Computed values

At the r2SCAN meta-GGA level, Zn$_{4}$TeSe$_{3}$ (space group R3m) shows a formation energy from the elements of -0.76 eV/atom.
According to r2SCAN meta-GGA, the (0 1 0) Sr$_{3}$MnTiO$_{7}$ surface (space group Cmcm) has a surface formation energy of 0.68 J/m².
At the r2SCAN meta-GGA level, BaRh$_{2}$Cu (space group R$\bar{3}$m) shows a net magnetization of 0.00 Bohr magnetons per atom.
According to r2SCAN meta-GGA, Y$_{5}$Ge$_{3}$ (space group P6$_{3}$/mcm) has an atomic volume of 25.2 A^3/atom.
Experiment gives ZnTe (P63mc) a volume of 27.59 Å³/atom (diffraction). According to r2SCAN+rVV10, hexagonal ZnTe (space group P6$_{3}$mc) has an atomic volume of 28.2 A^3/atom.
In experiments on AlBO3 (R-3c), the bulk modulus is 207.2 GPa (synchrotron powder XRD in a diamond anvil cell at room temperature). According to the RPA on the bulk modulus (on r2SCAN's orbitals), calcite-type AlBO$_{3}$ has a RPA bulk modulus of 220 GPa.
At the r2SCAN meta-GGA level, 6H-Ba$_{3}$Cr$_{2}$MoO$_{9}$ shows an atomic volume of 13.1 A^3/atom.
According to HSE06 hybrid DFT, Cu$_{2}$HgSiTe$_{2}$S$_{2}$ (space group C2) has a theoretical lowest direct bandgap of 1.01 eV and a theoretical band gap with SOC of 0.95 eV.
At the r2SCAN meta-GGA level, Sc$_{5}$Al (space group P2$_{1}$/m) shows a net magnetization of 0.40 Bohr magnetons per atom.
In experiments on PbTe (Fm-3m), the bulk modulus is 39.8 GPa. According to r2SCAN+rVV10, rocksalt PbTe has an incompressibility of 45 GPa.
At the the RPA on formation and cohesion (on r2SCAN's orbitals) level, Ca3AuN (space group Pm-3m) shows a cohesive energy in the random-phase approximation of 3.27 eV/atom and a RPA-calculated E$_{form}$ of -0.727 eV/atom.
At the r2SCAN meta-GGA level, MnNi2 (space group I41/amd) shows a shear modulus G of 85 GPa and an E of 219 GPa.
According to r2SCAN meta-GGA, IrGe2 (space group Fm-3m) has an atomic volume of 17.3 A^3/atom.
In experiments on Ga0.5In0.5As (alloy, F-43m), the band gap is 0.72 eV (polycrystal, 300 K, direct, n = 5e16 to 2.5e18 cm-3, photoconductivity). According to HSE06 hybrid DFT, CuAu-type InGaAs$_{2}$ has a theoretical lowest direct bandgap of 0.71 eV.
At the HSE06 hybrid DFT level, ScSe$_{5}$ (space group P2$_{1}$/c) shows a theoretical E$_{gap}$ of 1.67 eV.
At the PBEsol+DMFT at 600 K with a fixed double counting, paramagnetic level, LaNi$_{5}$P$_{3}$ (space group Cmcm) shows a band gap of the paramagnetic state from DMFT of 0.0 eV, a m*/m$_{band}$ (DMFT) of 1.27, a DMFT electronic specific heat coefficient per formula unit of 19.3 mJ/(mol K²), a largest DMFT instantaneous on-site magnetic moment (z component) of 1.00 Bohr magnetons and a largest persistent on-site moment along one axis in the paramagnetic DMFT solution of 0.10 Bohr magnetons.
At the r2SCAN meta-GGA level, cubic LiCs₂SbCl₆ (space group Fm3̄m) shows an atomic volume of 29.1 A^3/atom.
According to r2SCAN meta-GGA, ilmenite-type LiAsO3 (space group R-3) has an incompressibility of 105 GPa.
According to r2SCAN meta-GGA, YZnSn$_{2}$ (space group P4/nmm) has a density ρ of 7.00 g/cm^3, a decomposition energy (negative if stable) of 32 meV atom⁻¹, an atomization energy per atom of 3.51 eV/atom and a DOS(E$_{F}$) of 0.39 per eV per atom.
According to HSE06 hybrid DFT, RuO4 (space group P-43n) has a theoretical lowest direct bandgap of 3.56 eV.
According to anisotropic Eliashberg theory in r2SCAN, ZrMoN (space group P4/nmm) has an anisotropic Eliashberg T$_{c}$ (r2SCAN) of 1.9 K.
At the r2SCAN meta-GGA level, the (0 0 1) CaTi$_{3}$Bi$_{4}$ surface (space group Fmmm) shows a vacuum work function of 3.33 eV.
According to r2SCAN meta-GGA, Li$_{2}$InAlS$_{4}$ (space group I$\bar{4}$) has an atomic volume of 21.3 A^3/atom.
At the r2SCAN meta-GGA level, the (0 1 0) Sr$_{3}$As$_{4}$ surface (space group Fdd2) shows a surface formation energy of 0.55 J/m².
At the r2SCAN+DMFT at 600 K with a fixed double counting, paramagnetic level, TiV2C2 (space group Immm) shows a band gap of the paramagnetic state from DMFT of 0.0 eV, a m*/m$_{band}$ (DMFT) of 1.18, an instantaneous local moment from dynamical mean-field theory of 1.736 Bohr magnetons and a local magnetic moment at long times in dynamical mean-field theory of 0.07 Bohr magnetons.
According to r2SCAN meta-GGA, Ba$_{10}$Gd$_{4}$YCu$_{15}$O$_{35}$ (space group Pmmm) has an atomic volume of 13.3 A^3/atom.
According to r2SCAN meta-GGA, Be$_{2}$Ge$_{2}$As$_{3}$P (space group C2) has a density ρ of 4.54 g/cm^3, a decomposition energy (negative if stable) of 3 meV atom⁻¹ and an atomization energy per atom of 3.68 eV/atom.
At the derived from VASP (r2SCAN) and from the RPA on formation and cohesion (on r2SCAN's orbitals) level, rock-salt TiN (space group Fm-3m) shows a formation energy difference (RPA − DFT) of 0.191 eV/atom.
At the HSE06 hybrid DFT level, MgCd2S3 (space group Imm2) shows a theoretical E$_{gap}$ of 2.82 eV.
In the lab, ZrNiSn (F-43m) shows a density of 7.81 g/cm³ (MgAgAs type, X-ray density, X-ray powder diffraction). According to r2SCAN meta-GGA, half-Heusler ZrNiSn (space group F$\bar{4}$3m) has a density ρ of 7.81 g/cm^3, a decomposition energy (negative if stable) of -204 meV atom⁻¹ and an atomization energy per atom of 5.29 eV/atom.
Measurements on YInO3 (P63cm) find a band gap of 3.8 eV (powder, diffuse reflectance edge). At the GW (G0W0 from r2SCAN) level, YInO3 (space group P63cm) shows a theoretical E$_{gap}$ of 3.99 eV.
According to r2SCAN meta-GGA, YNb$_{2}$Fe$_{9}$ (space group R$\bar{3}$m) has a formation energy from the elements of -0.01 eV/atom.